Computed values

* MnCo7 (space group P-6m2): r2SCAN meta-GGA mean atomic volume 11.1 A^3/atom
* Nb6V3Ni3C2 (space group Imm2): r2SCAN meta-GGA mean atomic volume 13.6 A^3/atom
* Sc4BiS2 (space group Pnma): r2SCAN+rVV10 mean atomic volume 20.6 A^3/atom
* AlB2 (space group P6/mmm): r2SCAN+rVV10 mean atomic volume 8.4 A^3/atom
* CaWO4 (space group I41/a): r2SCAN+U mean atomic volume 13.0 A^3/atom; vs experiment: volume 13.03 Å³/atom (diffraction)
* ThTiGe3 (space group P63/mmc): r2SCAN meta-GGA mean atomic volume 19.8 A^3/atom
* B1 LuN: r2SCAN meta-GGA mean atomic volume 13.4 A^3/atom; vs experiment: volume 13.53 Å³/atom (diffraction)
* Hf5NiPb3 (space group P63/mcm): r2SCAN+rVV10 mean atomic volume 20.8 A^3/atom
* Ca(SeCN)2 (space group C2/c): HSE06 hybrid DFT mean atomic volume 19.4 A^3/atom
* Sc5Pd3 (space group P63/mcm): DFT (PBEsol) mean atomic volume 19.1 A^3/atom
* OsSbSe (space group P21/c): r2SCAN meta-GGA mean atomic volume 20.2 A^3/atom
* LaNiBiO (space group P4/nmm): DFT (PBEsol) mean atomic volume 19.4 A^3/atom
* Ag24FeP23S24 (space group Cm): r2SCAN meta-GGA mean atomic volume 20.8 A^3/atom
* YRhGa3Ge (space group I4mm): r2SCAN meta-GGA mean atomic volume 18.4 A^3/atom
* BaTl8 (space group I4/mmm): r2SCAN+rVV10 mean atomic volume 31.3 A^3/atom
* Y4Se3S2 (space group C2/m): DFT (PBEsol) mean atomic volume 24.6 A^3/atom
* Y4GaSe3 (space group Pm-3m): r2SCAN meta-GGA mean atomic volume 24.4 A^3/atom
* Pd2BiTe (space group P-6m2): r2SCAN meta-GGA mean atomic volume 22.2 A^3/atom
* Ag2In2TeSe3 (space group C2): r2SCAN meta-GGA mean atomic volume 29.5 A^3/atom
* VOCl (space group Pmmn): r2SCAN+U+rVV10 mean atomic volume 16.4 A^3/atom; vs experiment: volume 16.44 Å³/atom (diffraction)
* Ne63Li (space group Fm-3m): r2SCAN meta-GGA mean atomic volume 19.4 A^3/atom
* AgHgAsS3 (space group Cc): HSE06 hybrid DFT mean atomic volume 23.1 A^3/atom; vs experiment: volume 21.86 Å³/atom (diffraction)
* Mg(OH)F (space group Pnma): r2SCAN+rVV10 mean atomic volume 8.9 A^3/atom; vs experiment: volume 9.10 Å³/atom (diffraction)
* MoSi2-type FeAl2 (space group I4/mmm): r2SCAN meta-GGA mean atomic volume 12.7 A^3/atom